Calculated properties

When a free-standing 2D crystal of Sn2SSe3 is calculated with PBE+D3(BJ), the VBM depth below vacuum is 5.9 eV.
We ran DFT (PBE) on tetragonal barium titanium ruthenium oxide Ba2TiRuO6 (space group P4/mmm, #123) and found that its shear sound speed (polycrystalline) is 3.738 km s⁻¹ and its Debye characteristic temperature from elastic data is 525.8 K.
We ran DFT (PBEsol) on AgCo2Sn (space group Pmm2) and found that its magnetic moment per atom is 0.5 μ_B/atom.
We ran r2SCAN+rVV10 on tetragonal strontium titanium niobium oxide Sr2TiNbO6 (space group P4/mmm, #123) (remark: doubtful: it includes the strain energy of another functional's geometry) and found that its heat of formation is -3.4 eV/atom.
We ran RPBE on hexagonal intermetallic Na2MgCd (space group P6_3/mmc, #194) and found that its DOS within ~0.2 eV of E_F is 0.536 states/eV per atom.
When calcite-type FeBO3 (space group R-3c) is calculated with DFT (LDA) (remark: not the ground state), the magnetic moment per atom is 0.8 μ_B/atom.
We ran rVV10 on WMo3S2Se6 (space group P3m1) and found that its V/N is 21 Å³/atom.
We ran hybrid DFT (HSE06) on rhombohedral Ca6PAs3 (space group R-3m, #166) and found that its computed E_gap is 1.5 eV.
We ran DFT (LDA) on 3R-MoS2 (+0.75% biaxial strain in the (0001) plane) and found that its min. optical phonon freq. at Γ (imag. as negative) is 292.8 cm^-1.
When Ga4TeSe3 (space group P3m1) is calculated with HSE06@PBE, the computed E_gap is 1.1 eV.
When orthorhombic hafnium tantalum titanium silicide HfTaTi2Si4 (space group Pmmm, #47) is calculated with DFT (PBEsol), the V/N is 15 Å³/atom.
We ran r2SCAN+rVV10 on a free-standing 2D crystal of Bi5SbTe9 and found that its electron effective mass is 0.11 m₀.
We ran rev-vdW-DF2 on HfGeO4 (space group I41/a) (+3% biaxial strain in the (001) plane) and found that its electron effective mass is 0.76 m₀.
When cubic lanthanum sulfide LaS (space group Fm-3m, #225) (on the lattice of LuS) is calculated with DFT (PBE), the bulk elastic modulus is 226 GPa. Experimentally, unstrained LaS (fcc, Fm-3m) has a bulk modulus of 83 GPa.
When orthorhombic iron nickel fluoride FeNiF4 (space group Cmmm, #65) is calculated with revPBE, the maximum local spin moment is 3.776 μB.
We ran DFT (PBEsol) on monoclinic AsGaSc2N4 (space group Pm, #6) and found that its hole effective mass m_h* harmonically averaged over directions is 1.130 m₀.
When Cs2SnZnBr6 (space group I4/m) is calculated with DFT (PBE) (remark: doubtful), the hole effective mass m_h* harmonically averaged over directions is 0.592 m₀.
When orthorhombic InGa3Sb2As2 (space group Amm2, #38) is calculated with PET-OMat-S (machine-learned potential), the min. optical phonon freq. at Γ (imag. as negative) is 34.19 cm^-1.
When wurtzite InAs (space group P6_3mc, #186) is calculated with MACE-MPA-0 (machine-learned potential), the min. optical phonon freq. at Γ (imag. as negative) is 46.90 cm^-1.
We ran DFT (PBE) on marcasite-type FeSe2 (space group Pnnm) (+3% uniaxial strain along [001]) (remark: doubtful) and found that its E_strain is 8.804 meV atom⁻¹ and its stress along the uniaxial loading direction (positive for tension) is 5.689 GPa.
When trigonal InAs2AlN4 (space group P3m1, #156) is calculated with PET-OMAD-S (machine-learned potential), the min. optical phonon freq. at Γ (imag. as negative) is 75.08 cm^-1.
When trigonal tungsten molybdenum nitride W3Mo5N8 (space group P-3m1, #164) (at 6 GPa) is calculated with DFT (r2SCAN), the DOS within ~0.4 eV of E_F is 0.347 states/eV per atom.
We ran DFT (PBE) on ScNbO4 (space group Cmmm) (+6.75% shear strain between [001] and [100]) and found that its mean NN distance is 2.001 Å, its smallest first-neighbour distance of scandium is 2.041 Å and its first-shell Sc bond distance (max.) is 2.168 Å.
When SiO2 (space group P6222) (+1% uniaxial strain along [0001], other dimensions held) is calculated with PBE0@PBE, the computed minimum direct band gap is 8.257 eV. In experiments on unstrained SiO2 (P42/mnm), the optical gap is 8.75 eV (single crystal, 290 K, optical absorption threshold).
When GaGe2SbSe5 (space group P3m1) is calculated with rev-vdW-DF2, the heat of formation is -0.3 eV/atom.
When WC-type WN (-0.8% biaxial strain in the (0001) plane) is calculated with DFT (PBEsol), the unit cell dimension a is 2.820 Å, the unit-cell parameter c is 2.901 Å, the theoretical density is 16.44 g/cm3, the mean NN distance is 2.181 Å, the smallest first-neighbour distance of tungsten is 2.181 Å and the first-shell W bond distance (max.) is 2.181 Å. Experimentally, WN (hexagonal, WC type (Bh), P-6m2) has a = 2.893, c = 2.826 Å (possibly oxygen-containing). Experimentally, unstrained WN (hexagonal, P-6m2) has a density of 15940 kg/m³.
When rhombohedral intermetallic Co2Pd2Ni (space group R3m, #160) is calculated with revTPSS, the DOS within ~0.2 eV of E_F is 1.109 states/eV per atom, the spin polarisation in the vicinity of the Fermi level is -61.78 % and the maximum local spin moment is 1.814 μB.
When orthorhombic CsTiTeSe (space group Pmm2, #25) is calculated with DFT (r2SCAN), the magnetic moment per atom is 0.2 μ_B/atom.
We ran PBE+U on monoclinic Ge2Mn3O8 (space group P2_1/c, #14) and found that its V/N is 12 Å³/atom.
When rock-salt NaBr (space group Fm-3m, #225) is calculated with DFT (PBEsol) (remark: without LO-TO splitting), the ω_max(Γ) is 137 cm^-1. In experiments on NaBr (Fm-3m), the highest zone-centre phonon is 135 cm⁻¹ (film, far-infrared transmission).
When 6H-SiC (space group P6_3mc, #186) (-0.5% uniaxial strain along [11-20]) is calculated with GLLB-SC, the computed E_gap is 3.3 eV. As measured, unstrained SiC (6H, P63mc) has a band gap of 3.0 eV (298 K).
We ran PBE+D3(BJ) on WVS2Te2 (space group P3m1) and found that its heat of formation is -0.5 eV/atom.